Calculations on Pt2Si (space group I4/mmm) with HSE yield a formation energy of -0.84 eV atom⁻¹. Experiment gives it a formation enthalpy of -213 kJ/mol, or -0.737 eV/atom (298 K).

Calculations on zinc-blende cadmium(II) telluride with BEEF-vdW yield a formation energy of -0.46 eV atom⁻¹. In experiments on it, the formation enthalpy is -22.1 kcal/mol, or -0.479 eV/atom (zincblende).

Calculations on pyromorphite (lead chloride phosphate) with PBE+D3 yield a lattice constant a of 10.054 Å and a c lattice constant of 7.322 Å. Measurements on Pb5(PO4)3Cl (P63/m) find a = 9.99, c = 7.33 Å (pyromorphite).

With PBE0, we obtain for manganese(II) niobate (MnNb2O6) (space group Pbcn, no. 60) a mean atomic volume of 11.8 A^3/atom. In experiments on it, the volume is 11.73 Å³/atom (diffraction).

With RPBE, we obtain for CrB-type niobium monoboride a mean atomic volume of 11.6 A^3/atom. In the lab, it shows a volume of 11.39 Å³/atom (diffraction).

Calculations on B2 MgLa (space group Pm-3m, no. 221) with r²SCAN+D4 yield a formation energy of -0.14 eV atom⁻¹. In experiments on it, the formation enthalpy is -24.3 kJ/mol (β-brass type, 292 K).

Calculations on Sn3ZnCs2Se8 (space group P212121, no. 19) with GGA-PBEsol yield a mean atomic volume of 32.0 A^3/atom. In experiments on it, the volume is 32.44 Å³/atom (293 K, diffraction).

Calculations on perovskite terbium scandate with PBE+D3 (remark: 4f levels left out) yield a computed Eg (direct) of 4.52 eV. Experiment gives TbScO3 (Pnma) a band gap of 5.61 eV (film, ellipsometry).

Calculations on β-sodium tetrahydridoborate (space group P42/nmc, no. 137) with revPBE+D3 yield a lattice constant a of 4.226 Å and a c lattice constant of 5.761 Å. In the lab, NaBH4 (P42/nmc) shows a = 4.354, c = 5.907 Å (tetragonal, 78 K, body-centred cell, X-ray diffraction).

With r²SCAN, we obtain for half-Heusler BiPdLa a formation energy of -1.10 eV atom⁻¹.

Calculations on rubidium iron molybdate (RbFeMo2O8) (space group P-3m1, no. 164) with LAK (remark: without LO-TO splitting) yield a top zone-centre optical mode of 966 cm-1.

With B3LYP, we obtain for AlB2-type vanadium diboride an orientation-averaged shear modulus G of 249 GPa, a tensile modulus (isotropic) of 581 GPa, an isotropic transverse contraction ratio of 0.169, an elastic stiffness coefficient c11 of 714 GPa, an elastic stiffness coefficient c12 of 128 GPa and an elastic stiffness coefficient c13 of 110 GPa. When it is measured, the Young's modulus is 510 GPa.